Compound	Symmetry	Case	measured	Theory	Remark	Result
Ga3Mo3Nb3ScTi2	Cmm2, #35	-	-	r²SCAN+SOC	-	formation energy from the elements -0.33 eV per atom
Br2CsF2Rb	I4mm, #107	-	-	r²SCAN+D3(BJ)	-	effective mass of electrons 1.38 m₀
GeNaP	P6_3mc, #186	-	-	M11-L	-	hole conductivity effective mass (directional harmonic mean) 0.451 m₀
BeTe4Zn3	I-42m, #121	-	-	PBEsol	without LO-TO splitting	ω_max(Γ) 444 cm-1
Fe2Sb2Sr	P-3m1, #164	on the lattice of SrMn2Sb2	-	PBEsol	-	N(E) within ~0.2 eV of E_F 0.752 states/eV per atom; spin polarization near E_F -30.81 %; maximum local spin moment 2.604 μB
HfMgRh4Zn2	P4/mmm, #123	-	-	PBEsol	-	N(E) within ~0.2 eV of E_F 0.363 states/eV per atom; G_H 79.15 GPa; modulus of elasticity (Hill average) 207.1 GPa; elastic stiffness constant C11 300.2 GPa; elastic stiffness constant C12 99.39 GPa; elastic stiffness constant C13 142.2 GPa
AsGa6N2P2Sb	P1, #1	on the lattice of Al6N2P2SbAs	-	r2SCAN	-	N(E) within ~0.4 eV of E_F 0.044 states/eV per atom
potassium tetrafluoroaurate	I4/mcm, #140	-	volume 17.01 Å³/atom (diffraction)	LDA	-	V/N 15.2 Å³ per atom
HfO7Si2Sn	C2, #5	-	-	SevenNet-0 (machine-learned potential)	without LO-TO splitting	ω_max(Γ) 950 cm-1
Br2NbSe2	C2/m, #12	on the lattice of NbSe2I2	-	HISS	-	theoretical direct band gap 2.391 eV
rutile SnO2	P42/mnm	+2.4% uniaxial strain along [001]	-	PBEsol	-	E(ε) − E(0) 6.128 meV/atom; axial stress under uniaxial loading (tensile positive) 6.660 GPa
Lu4O9Sr3	R3, #146	-	-	r²SCAN+D3(BJ)	-	V/N 15.2 Å³ per atom
Pd2ScZn2	P-3m1, #164	-	-	HSE06	-	formation energy from the elements -0.66 eV per atom
In6O12W	R-3, #148	-2.4% uniaxial strain along [0001]	unstrained In6O12W (R-3): volume 12.19 Å³/atom (diffraction)	SevenNet-0 (machine-learned potential)	-	V/N 12.8 Å³ per atom
LiBaInSb2	I-4m2	-	-	r2SCAN	-	theoretical E_g 0.37 eV
Al2B3N5	R3m, #160	-1.5% biaxial strain in the (0001) plane	-	HSE06+BSE	-	refractive index at 589 nm including excitonic effects 2.139
CoNi3Pd2	P3m1, #156	-	-	LDA	-	N(E) within ~0.2 eV of E_F 1.502 states/eV per atom; spin polarization near E_F -63.13 %; maximum local spin moment 1.706 μB
Al2PSb	P3m1, #156	-1.5% uniaxial strain along [11-20]	-	r2SCAN	without LO-TO splitting	ω_max(Γ) 420 cm-1
AlCoIrNi	Pmmm, #47	-	-	MS-PBEl	-	theoretical E_g 0.00 eV
Al2B3P4Sb	R3m, #160	-	-	SOGGA	without LO-TO splitting	ω_max(Γ) 764 cm-1
CuO7P2Zn	P1, #1	-	-	SevenNet-l3i5 (machine-learned potential)	-	G_H 36.31 GPa; modulus of elasticity (Hill average) 94.29 GPa; polycrystalline Poisson's ratio ν (Hill average) 0.298; aggregate compressional wave velocity V_P 5.650 km/s; S-wave velocity of the polycrystalline material 3.029 km/s; elastic Debye temperature θ_D 445.5 K
InLaN3Sc	P2/m, #10	-	-	r2SCAN	-	theoretical direct band gap 1.063 eV
Mo2RhTi2	I4/mmm, #139	-	-	PBEsol	-	incompressibility 218 GPa
CaN4SrZr2	P4mm, #99	-	-	HSE06	-	softest optical mode frequency at q = 0 (negative if unstable) -75.15 cm-1